* rhombohedral SrCaN in R3m: optB86b-vdW volume 26 Å³ per atom
* NaI·2H2O in P-1: r2SCAN+rVV10 volume 15 Å³ per atom [experiment: volume = 15.19 Å³/atom (100 K, diffraction)]
* tetragonal barium chloroiodide (BaICl) in P4/nmm: r2SCAN meta-GGA volume 36 Å³ per atom
* hexagonal Yb$_3$Ag$_3$Ge$_2$As in P$\bar{6}$2m: r2SCAN meta-GGA volume 21 Å³ per atom
* rhombohedral Ba$_2$PCl in R$\bar{3}$m: r2SCAN meta-GGA volume 36 Å³ per atom [experiment: volume = 35.15 Å³/atom (diffraction)]
* trigonal Cu$_2$Al$_3$ in P$\bar{3}$m1: r2SCAN+rVV10 volume 14 Å³ per atom
* rhombohedral CaBi$_2$TiO$_6$ in R3: HSE06 hybrid DFT volume 14 Å³ per atom
* KZn2F5 in Cmmm, #65: r2SCAN meta-GGA volume 13 Å³ per atom
* Bi2WO6 in Aea2: r2SCAN meta-GGA volume 14 Å³ per atom [experiment: Bi2WO6 (Pca21): volume = 13.53 Å³/atom (296 K, diffraction)]
* orthorhombic silver(I,III) oxide (AgO) in Cccm: r2SCAN+rVV10 volume 14 Å³ per atom [experiment: AgO (C2/c): volume = 13.33 Å³/atom (diffraction)]
* InTiS2 in R-3m: r2SCAN+rVV10 volume 21 Å³ per atom
* monoclinic Cd$_2$(AsO$_4$)F in C2/c: r2SCAN meta-GGA volume 14 Å³ per atom [experiment: volume = 14.01 Å³/atom (diffraction)]
* tetragonal AGSe (AgGaSe$_2$) in P$\bar{4}$m2: HSE06 hybrid DFT volume 25 Å³ per atom [experiment: AgGaSe2 (I-42d): volume = 24.42 Å³/atom (diffraction)]
* NaCaAg2Te4 in I4mm: r2SCAN+rVV10 volume 27 Å³ per atom
* monoclinic NaUTeO$_6$ in Cm, treated as non-magnetic: r2SCAN meta-GGA volume 18 Å³ per atom
* orthorhombic KAuSe in Cmcm: r2SCAN meta-GGA volume 30 Å³ per atom [experiment: volume = 29.27 Å³/atom (diffraction)]